First-principles data

## MgAgSe₂O₆ (space group C2/m), +2.4% [100] uniaxial strain
r2SCAN meta-GGA results
unit-cell parameter a: 8.537 Å
b: 5.426 Å
cell length c: 6.436 Å
ρ_calc: 4.311 g/cm3
mean nearest-neighbour distance: 1.769 Å
shortest Mg–neighbor distance in the first coordination shell: 2.030 Å

## YRh₂NiB (space group P4/mmm)
r2SCAN meta-GGA results
unit-cell parameter a: 4.180 Å
cell length c: 3.973 Å
ρ_calc: 8.714 g/cm3
mean nearest-neighbour distance: 2.207 Å
shortest Y–neighbor distance in the first coordination shell: 2.883 Å
largest Y–ligand distance in the first coordination shell: 2.955 Å

## SnSiGe₂ (space group Fmm2), +4.5% equibiaxial strain in (010)
r2SCAN meta-GGA results
unit-cell parameter a: 4.318 Å
b: 9.527 Å
cell length c: 10.75 Å
ρ_calc: 4.387 g/cm3
mean nearest-neighbour distance: 2.503 Å
shortest Si–neighbor distance in the first coordination shell: 2.457 Å

## SiGe (space group R3̄m)
r2SCAN meta-GGA results
unit-cell parameter a: 3.927 Å
cell length c: 38.48 Å
ρ_calc: 3.905 g/cm3
mean nearest-neighbour distance: 2.394 Å

## silver aluminium sulfide (space group P3m1)
DFT (PBEsol) results
unit-cell parameter a: 3.495 Å
cell length c: 6.753 Å
ρ_calc: 4.625 g/cm3
mean nearest-neighbour distance: 2.397 Å
shortest Ag–neighbor distance in the first coordination shell: 2.389 Å
largest Ag–ligand distance in the first coordination shell: 2.647 Å
lab value: a = 3.5, c = 6.84 Å (diffraction); AgAlS2 (chalcopyrite, I-42d): density = 3.94 g/cm³

## Ag2Au2SnPbO4 (space group C2), -1% biaxial strain in the (001) plane
r2SCAN meta-GGA results
unit-cell parameter a: 8.304 Å
b: 9.012 Å
cell length c: 6.036 Å
ρ_calc: 9.661 g/cm3
mean nearest-neighbour distance: 2.095 Å
shortest O–neighbor distance in the first coordination shell: 2.041 Å

## Cs5CuO2Te (space group P4/mmm)
r2SCAN meta-GGA results
unit-cell parameter a: 5.973 Å
cell length c: 9.538 Å
ρ_calc: 4.332 g/cm3
mean nearest-neighbour distance: 2.705 Å

## In₃Se (space group R3̄m)
r2SCAN meta-GGA results
unit-cell parameter a: 3.990 Å
cell length c: 23.25 Å
ρ_calc: 6.580 g/cm3
mean nearest-neighbour distance: 2.968 Å

## In₄AlSb₃P₂ (space group Cm), +0.5% equibiaxial strain in (001)
r2SCAN meta-GGA results
unit-cell parameter a: 22.83 Å
b: 4.423 Å
cell length c: 6.177 Å
ρ_calc: 5.048 g/cm3
mean nearest-neighbour distance: 2.586 Å
shortest Al–neighbor distance in the first coordination shell: 2.373 Å

## In5P2As3 (space group Cm), at 6 GPa
HSE06 hybrid DFT results
unit-cell parameter a: 13.76 Å
b: 4.147 Å
cell length c: 10.16 Å
ρ_calc: 5.668 g/cm3
mean nearest-neighbour distance: 2.516 Å

## MgHfPtZn (space group F-43m)
r2SCAN meta-GGA results
unit-cell parameter a: 6.463 Å
ρ_calc: 11.40 g/cm3
mean nearest-neighbour distance: 2.799 Å

## BaMg₅P₄ (space group P3̄m1), +2.25% [11̄00] uniaxial strain
r2SCAN meta-GGA results
unit-cell parameter a: 4.316 Å
cell length c: 14.11 Å
ρ_calc: 2.838 g/cm3
mean nearest-neighbour distance: 2.673 Å
shortest P–neighbor distance in the first coordination shell: 2.577 Å
largest P–ligand distance in the first coordination shell: 3.026 Å

## ZnAlAsSe (space group R3m)
r2SCAN meta-GGA results
unit-cell parameter a: 4.009 Å
cell length c: 19.62 Å
ρ_calc: 4.492 g/cm3
mean nearest-neighbour distance: 2.431 Å
shortest Zn–neighbor distance in the first coordination shell: 2.423 Å
largest Zn–ligand distance in the first coordination shell: 2.486 Å

## titanium aluminide (space group Pnma)
r2SCAN meta-GGA results
unit-cell parameter a: 5.236 Å
b: 4.494 Å
cell length c: 5.456 Å
ρ_calc: 3.872 g/cm3
mean nearest-neighbour distance: 2.729 Å
mean Ti–neighbor distance (12 nearest neighbors): 2.853 Å
lab value: TiAl (P4/mmm): density = 3.91 g/cm³

## GaSBr (space group Pmn21)
r2SCAN+D3(BJ) results
unit-cell parameter a: 3.693 Å
b: 7.863 Å
cell length c: 5.278 Å
ρ_calc: 3.937 g/cm3
mean nearest-neighbour distance: 2.285 Å

## 2H-ScCuO₂
DFT (PBEsol) results
unit-cell parameter a: 3.207 Å
cell length c: 11.32 Å
ρ_calc: 4.627 g/cm3
mean nearest-neighbour distance: 1.890 Å
mean Sc–neighbor distance (6 nearest neighbors): 2.111 Å
lab value: a = 3.223, c = 11.413 Å (delafossite, 2H)